Computed values

Be2SSe [I-42d, #122], at p = 15 GPa by DD-r²SCANH → calculated Eg (direct) 3.878 eV
cesium lanthanum yttrium sulfide Cs3LaY2S6 [Cm, #8] by GGA-PBEsol → calculated Eg (direct) 2.519 eV
CaAgSCl [R-3m, #166] by HSE06+D3 → calculated Eg (direct) 2.948 eV
beryllium oxide (BeO) [I4/m, #87], (001) plane strained biaxially by +4.5% by PBEsol+D3(BJ) → calculated Eg (direct) 5.841 eV; vs experimental value: unstrained BeO (wurtzite, P63mc): band gap = 10.6 eV
lithium cadmium iodide Li2CdI4 [Cmmm, #65] by optB88-vdW → calculated Eg (direct) 1.998 eV
Rb-Li-Bi compound Rb2LiBi [Cmcm, #63], (001) plane strained biaxially by -1% by vdW-DF-C09 → calculated Eg (direct) 0.589 eV
anatase hafnium oxide, uniaxial strain ∥ [001]: -2% by PBE0 → calculated Eg (direct) 7.036 eV; vs experimental value: unstrained HfO2 (monoclinic, P21/c): smallest direct gap = 5.61 eV (powder, 300 K, diffuse reflectance)
chalcopyrite copper aluminum diselenide, (100) plane strained biaxially by +1% by ωB97X → calculated Eg (direct) 6.745 eV; vs experimental value: unstrained CuAlSe2 (chalcopyrite, I-42d): band gap = 2.67 eV
HgGa2S2Se2 [C2, #5] by TASK → calculated Eg (direct) 2.342 eV
zinc metasilicate (ZnSiO3) [P-1, #2] by HISS → calculated Eg (direct) 6.228 eV, mh* (harmonic average over directions) 2.201 mₑ, shear modulus (VRH average) 32.86 GPa, modulus of elasticity (Hill average) 87.19 GPa, Poisson's ratio (Hill) 0.327, isotropic aggregate VP 5.820 km/s
Cs2TeI6 [Fm-3m] by OFR2 → calculated Eg (direct) 1.672 eV
Sr2AlO3H [I4mm], -1.5% biaxial strain in the (110) plane by HISS+SOC → calculated Eg (direct) 6.753 eV
strontium titanium zirconium oxide Sr3Ti2ZrO9 [P-3m1, #164], (0001) plane strained biaxially by +1.2% by HSE03 → calculated Eg (direct) 3.579 eV
Cs3TeO4H [P-43m, #215] by B1WC → calculated Eg (direct) 2.243 eV
Ga3Al3P4As2 [P3m1, #156] by MS2 → calculated Eg (direct) 2.074 eV
magnesium tantalum sulfide MgTa2S6 [C2/m, #12] by GGA-PBEsol → calculated Eg (direct) 1.490 eV
magnesium gallium aluminum oxide Mg2Ga3AlO8 [R3m, #160], under biaxial strain of -2.25% in the (0001) plane, other dimensions fixed by HSE → calculated Eg (direct) 5.340 eV
Cs3AgMoWO8 [P3m1] by mTASK → calculated Eg (direct) 4.957 eV
lithium copper titanium telluride LiCu3TiTe4 [P-43m, #215] by r²SCAN → calculated Eg (direct) 1.525 eV
calcium magnesium germanide CaMgGe [F-43m, #216] by evGW0@r²SCAN → calculated Eg (direct) 1.934 eV
Hf2ZrS3Se3 [P3m1, #156], at p = 2 GPa by optB88-vdW → calculated Eg (direct) 1.056 eV
rubidium potassium gold arsenide RbKAuAs [P21/m, #11], (010) plane strained biaxially by -1.5% by DSH → calculated Eg (direct) 2.033 eV
Al5As4Sb [I-4], +1.6% uniaxial strain along [001] by r²SCAN → calculated Eg (direct) 1.998 eV
bismuth selenide (Bi2Se3) [R-3c, #167] by r²SCAN → calculated Eg (direct) 1.246 eV; vs experimental value: Bi2Se3 (tetradymite, R-3m): band gap = 0.27 eV (298 K)